DFT results

Task: estimate the r²SCAN+D3 result for pseudobrookite-type magnesium dititanate.
Answer: elastic constant C33 275 GPa, elastic constant C44 84.6 GPa and elastic constant C66 54.9 GPa

Task: estimate the BLYP result for L10 iron platinum (space group #123).
Answer: spin moment of Fe 3.00 μB and spin moment of Pt 0.38 μB
When FePt (P4/mmm) is measured, the ordered moment is 2.8 μB (for Fe, by neutron diffraction, on a bulk sample).

Task: estimate the optB88-vdW result for potassium (space group #229).
Answer: isotropic shear modulus 1.31 GPa, isotropic Young's modulus 3.55 GPa, isotropic Poisson's ratio 0.351, elastic constant C11 4.5 GPa, elastic constant C12 3.7 GPa and elastic constant C13 3.7 GPa
Measurements on K (Im-3m) find a shear modulus of 1.3 GPa (bcc), a Young's modulus of 3.4 GPa, a Poisson's ratio of 0.35 (bcc), a C11 of 3.7 GPa (300 K) and a C12 of 3.1 GPa (300 K).

Task: estimate the r²SCAN-L result for rhombohedral CsGeCl3 (space group R3m).
Answer: lattice constant a 7.664 Å and lattice constant c 9.491 Å